Simulation summary

We ran PET-MAD-S 1.6+D3(BJ) (machine-learned potential) on monoclinic La2Se2Po (C2/m, monoclinic) and found that its average volume per atom is 32.6 Å3/atom. When orthorhombic Zn2PdLaCa (Imm2, orthorhombic) (-1.2% biaxial strain in the (100) plane) is calculated with hybrid DFT (HSE06), the lowest zone-center optical phonon frequency (negative if imaginary) is 71.26 cm-1. We ran DFT (PBEsol) on rhombohedral Al9Y2La (R-3m, rhombohedral) and found that its heat of formation is -0.42 eV atom⁻¹. We ran HSE06+D3(BJ) on trigonal ZrHf2Se2Te4 (P3m1, trigonal) (+1.6% uniaxial strain along [11-20]) and found that its calculated band-gap energy is 0.00 eV. We ran DFT (LDA) on cubic PdPtCa2 (Fm-3m, cubic) and found that its average volume per atom is 19.7 Å3/atom. We ran HSEsol on Pd4CuIn (P3m1) and found that its calculated band-gap energy is 0.00 eV. We ran PET-OMat-S (machine-learned potential) on PtPdSi (P4/nmm) and found that its average volume per atom is 14.8 Å3/atom. We ran DFT (r2SCAN) on tetragonal Zn4S2SeTe (I-42m, tetragonal) and found that its effective mass of electrons is 0.16 mₑ. When orthorhombic CoMnLa2Si6 (Amm2, orthorhombic) is calculated with DFT (r2SCAN), the average volume per atom is 17.1 Å3/atom. When rhombohedral Ge3Si4 (R3m, rhombohedral) is calculated with PET-OMat-S (machine-learned potential), the average volume per atom is 21.7 Å3/atom. When BaSrSi (F-43m) is calculated with DFT (PBEsol), the lowest zone-center optical phonon frequency (negative if imaginary) is 97.16 cm-1. We ran DFT (PBEsol) on Ag2ZnZrTe4 (I-4) and found that its lowest zone-center optical phonon frequency (negative if imaginary) is 27.09 cm-1. We ran hybrid DFT (HSE06) on YZrZn2 (P4/mmm) and found that its average volume per atom is 20.6 Å3/atom. We ran AM05 on monoclinic KCsSb2O4 (C2, monoclinic) (remark: doubtful: it relaxed to a cell whose proportions differ from the given one's by over 8%) and found that its effective mass of electrons is 0.77 mₑ. When tetragonal CO2 (P42/mnm, tetragonal) (at 6 GPa) is calculated with SevenNet-0+D3(BJ) (machine-learned potential) (remark: without LO-TO splitting), the highest Γ-point phonon frequency is 2350 cm-1. In the lab, CO2 (alpha-CO2 (cubic), Pa-3) shows a highest zone-centre phonon of 2344 cm⁻¹ (film, 65 K, infrared transmission spectroscopy). We ran r2SCAN+D3(BJ) on Sc2B2O4SeS (Cm) (on the lattice of Y2B2O4SeS) and found that its calculated band-gap energy is 2.28 eV. We ran GFN1-xTB (tight binding) on trigonal ZrWS2Se2 (P3m1, trigonal) (+1.6% biaxial strain in the (0001) plane, other dimensions held) (remark: doubtful: it relaxed to a cell whose proportions differ from the given one's by over 8%) and found that its energy relative to the unstrained structure is 5.793 meV/atom and its average in-plane stress (σxx + σyy)/2 (tensile > 0) is 2.792 GPa. We ran MACE-MPA-0 (machine-learned potential) on tetragonal CuLaBaO4 (I4mm, tetragonal) and found that its C44 is 52.81 GPa, its Poisson's ratio (Hill) is 0.280, its longitudinal sound speed in the polycrystalline material is 4.809 km s⁻¹, its S-wave velocity of the polycrystalline material is 2.656 km s⁻¹ and its elastic-constant Debye temperature TD is 360.1 K. We ran hybrid DFT (HSE06) on trigonal Sn2GeSi (P3m1, trigonal) (+1.5% biaxial strain in the (11-20) plane) and found that its calculated band-gap energy is 0.00 eV. We ran DFT (r2SCAN) on orthorhombic Al2GaAs3 (Imm2, orthorhombic) (at 2 GPa) and found that its calculated band-gap energy is 1.75 eV. We ran MACE-MPA-0 (machine-learned potential) on monoclinic PtLi2K2O4 (C2/m, monoclinic) (-0.5% uniaxial strain along [001]) and found that its lowest zone-center optical phonon frequency (negative if imaginary) is 70.64 cm-1. When CuAl2-type NiTa2 (I4/mcm, tetragonal) is calculated with DFT (r2SCAN), the lattice constant a is 6.189 Å, the unit-cell parameter c is 4.842 Å, the ρ_calc is 15.06 g/cm3 and the ⟨dNN⟩ is 2.556 Å. Measurements on NiTa2 (I4/mcm) find a = 6.216, c = 4.872 Å (diffraction). When hexagonal V3WS8 (P-6m2, hexagonal) is calculated with HISS, the magnetic moment per atom is 0.25 μB per atom. When monoclinic NbZrSi2 (P21/m, monoclinic) is calculated with PET-OMat-S (machine-learned potential), the GH is 96.34 GPa, the VRH Young's modulus is 240.8 GPa, the Poisson's ratio (Hill) is 0.250, the longitudinal sound speed in the polycrystalline material is 6.929 km s⁻¹, the S-wave velocity of the polycrystalline material is 4.002 km s⁻¹ and the elastic-constant Debye temperature TD is 518.7 K. When orthorhombic Cu2SiS3 (Cmc21, orthorhombic) (+2% uniaxial strain along [100], other dimensions held) is calculated with DFT (PBEsol) (remark: without LO-TO splitting), the highest Γ-point phonon frequency is 528 cm-1. When PdAs2 (C2/c) is calculated with DFT (r2SCAN), the average volume per atom is 19.9 Å3/atom. Experimentally, PdAs2 (Pa-3) has a volume of 17.81 Å³/atom (diffraction). We ran GFN1-xTB (tight binding) on 2H-NbS2 (+1.2% biaxial strain in the (0001) plane) (remark: doubtful: it relaxed to a cell whose proportions differ from the given one's by over 8%) and found that its lowest zone-center optical phonon frequency (negative if imaginary) is -35.64 cm-1. We ran TM on FrK2I2Br (Cm) and found that its average volume per atom is 44.7 Å3/atom. We ran PET-OMAD-S (machine-learned potential) on C2GeSi7 (Imm2) and found that its GH is 65.95 GPa, its VRH Young's modulus is 166.4 GPa, its Poisson's ratio (Hill) is 0.261, its Vickers hardness HV from an empirical formula is 9.958 GPa, its longitudinal sound speed in the polycrystalline material is 8.183 km s⁻¹ and its S-wave velocity of the polycrystalline material is 4.651 km s⁻¹. We ran hybrid DFT (HSE06) on cooperite (PtS) and found that its average volume per atom is 18.6 Å3/atom. As measured, it has a volume of 18.36 Å³/atom (diffraction). When orthorhombic B3AlP3As (Pmm2, orthorhombic) is calculated with PBEsol+D3, the electronic density of states near the Fermi level (within about 0.2 eV) is 0.063 states/eV per atom. When hexagonal AlTaCd2B8 (P6/mmm, hexagonal) (on the lattice of Mg2TaAlB8) is calculated with rev-vdW-DF2, the calculated band-gap energy is 0.00 eV.